TiWO₅ in Pm, #6, at 2.5 GPa by r2SCAN → longest Ti bond length in the first coordination shell 2.109 Å, (V − V_0)/V_0 -1.679 %
MnFeNi₂ in Pmmm, #47 by PBEsol → mean atomic volume 10.9 Å^3/atom
magnesium monoxide in P6₃mc, #186 by SevenNet-l3i5 (machine-learned potential) → mean atomic volume 12.3 Å^3/atom; vs measured: MgO (Fm-3m): volume 9.44 Å³/atom (diffraction)
Sb4Se3Te3, sheet, -3% biaxial strain in its plane by PBE → directionally averaged hole effective mass (harmonic mean) 0.205 m_0, strain energy 14.50 meV per atom, mean normal membrane stress (tension positive) -2.670 N/m
SnMoS4, sheet, +1% biaxial strain in its plane by PBEsol → near-Fermi-level density of states (DOS, window half-width ≈ 0.2 eV) 0.408 states/eV per atom, strain energy 2.386 meV per atom, mean normal membrane stress (tension positive) 0.942 N/m
HfZrTa₂O₈ in Pm, #6 by SevenNet-0 (machine-learned potential) → K_0 117 GPa
SnMgO₂ in P2₁/m, #11 by PBE0@PBE → theoretical direct gap E_g,dir 3.895 eV
Al₂PAs in P3m1, #156, at 2 GPa by GW (G0W0 from PBEsol) → theoretical bandgap energy 2.25 eV
Au3Sb in Pmmn by PBEsol → formation energy from the elements 0.04 eV per atom
CuIn₂ in Fm3̄m, #225 by LAK → formation energy from the elements -0.06 eV per atom
1T-hafnium(IV) selenide by LDA (remark: without LO-TO splitting) → highest-frequency Γ mode without LO–TO splitting 221 1/cm
In₆AlGaP₈ in Amm2, #38 by MACE-MPA-0 (machine-learned potential) → formation energy from the elements -0.02 eV per atom
Sc₃SbSe₃Te₃ in Pm, #6 by PBE+D3(BJ) (remark: without LO-TO splitting) → highest-frequency Γ mode without LO–TO splitting 267 1/cm
tin(IV) oxide, freestanding sheet by LDA → EA 5.98 eV
In₃NSb₂ in I4̄m2, #119 by PBE → near-Fermi-level density of states (DOS, window half-width ≈ 0.2 eV) 0.332 states/eV per atom
GaAlN₂O₈ in C2, #5 by GW (G0W0 from PBE) → theoretical bandgap energy 7.00 eV
Ti2Ni in Fd-3m, at 3 GPa by PBE → theoretical bandgap energy 0.00 eV
AuIn in P4/mmm, #123, +2% uniaxial strain along [001] by PBE → unit-cell edge length a 3.760 Å, c 3.039 Å, mass density 12.05 g/cm³, average nearest-neighbour interatomic distance 3.039 Å, shortest In nearest-neighbour distance 3.039 Å, longest In bond length in the first coordination shell 3.062 Å
YAl2BN4 in P3m1 by revTPSS → effective mass of electrons 0.34 m_0
PtSSe, freestanding sheet, -1% biaxial strain in its plane by LDA+SOC → theoretical direct gap E_g,dir 1.466 eV
Li5AsO in F-43m by PBE → directionally averaged hole effective mass (harmonic mean) 0.186 m_0
RuGe₂ in Cmce, #64, -1% biaxial strain in the (001) plane by PBEsol → mean atomic volume 15.9 Å^3/atom
Ti₂IrPtSi₄ in Pm, #6, +1% uniaxial strain along [010], other dimensions held by r2SCAN+rVV10 → near-Fermi-level density of states (DOS, window half-width ≈ 0.2 eV) 0.423 states/eV per atom
NbNi3 in Pmmn, -2% biaxial strain in the (001) plane by PBE → theoretical bandgap energy 0.00 eV